Computed values

1. TiSnS (P3m1, #156): PBEsol lattice constant a 3.255 Å, lattice constant c 6.204 Å, density 5.796 g/cm³, mean distance to the nearest neighbour 2.548 Å
2. Eu2In2O5 (Pbam, #55): PBE+U lattice constant a 5.855 Å, lattice constant b 11.84 Å, lattice constant c 4.134 Å
3. barium monogermanide (Cmcm, #63): LDA lattice constant a 4.939 Å, lattice constant b 11.80 Å, lattice constant c 4.175 Å, density 5.732 g/cm³, mean distance to the nearest neighbour 2.967 Å, shortest distance from Ba to another atom 3.352 Å [lab value: a = 5.057, b = 11.942, c = 4.299 Å (on the paper's own axes)]
4. SrAl2ZrO6 (Imm2, #44), under biaxial strain of +1.6% in the (001) plane: PBE lattice constant a 5.451 Å, lattice constant b 7.638 Å, lattice constant c 5.224 Å, density 5.021 g/cm³, mean distance to the nearest neighbour 1.982 Å, shortest distance from Al to its first shell of neighbours 1.863 Å
5. Rb2Cu2Cl3Br3 (Cm), +2% uniaxial strain along [100]: PBEsol lattice constant a 12.39 Å, lattice constant b 6.835 Å, lattice constant c 6.125 Å, density 4.125 g/cm³, mean distance to the nearest neighbour 2.573 Å, shortest distance from Cl to its first shell of neighbours 2.311 Å
6. Hf2SSe2Te (P3m1), at 0.5 GPa: PBE+D3(BJ) lattice constant a 3.699 Å, lattice constant c 12.24 Å, density 7.721 g/cm³, mean distance to the nearest neighbour 2.654 Å, shortest distance from Hf to its first shell of neighbours 2.548 Å, longest distance from Hf to its first shell of neighbours 2.871 Å
7. ordered PbZr0.5Ti0.5O3 (P4mm, #99), uniaxial strain ε = -3% along [001]: PBE lattice constant a 5.714 Å, lattice constant c 4.300 Å, density 7.681 g/cm³, mean distance to the nearest neighbour 2.055 Å, shortest distance from Pb to its first shell of neighbours 2.548 Å, longest distance from Pb to its first shell of neighbours 2.548 Å
8. AlGa2N3 (Cc, #9): PBEsol lattice constant a 5.458 Å, lattice constant b 9.452 Å, lattice constant c 5.459 Å, density 5.215 g/cm³, mean distance to the nearest neighbour 1.909 Å, β of the conventional cell 109.5 °